DFT results

LaYIr2Zn in Pmmn
functional: BEEF-vdW
volume: 21.6 Å³ per atom

V3SiO in Cmcm
functional: GGA-PBEsol
volume: 11.1 Å³ per atom

cubic perovskite BaBiO3
functional: HSE
volume: 16.6 Å³ per atom
expt.: BaBiO3 (C2/m): volume 16.51 Å³/atom (diffraction)

Cd4S3Se in Pm
functional: r²SCAN
volume: 26.3 Å³ per atom

Zr2FeIr2CoAl2 in P-4m2, +1% strain applied along the [001] axis
functional: r²SCAN
volume: 15.0 Å³ per atom

Sc2ZnCoGa4 in Amm2
functional: SG4
volume: 15.7 Å³ per atom

Co5Ga6 in Immm, -2% strain applied along the [100] axis
functional: GGA-PBEsol
volume: 12.3 Å³ per atom

La4IrRh3Au2 in Cm, +0.75% strain applied along the [100] axis
functional: GGA-PBEsol
volume: 22.4 Å³ per atom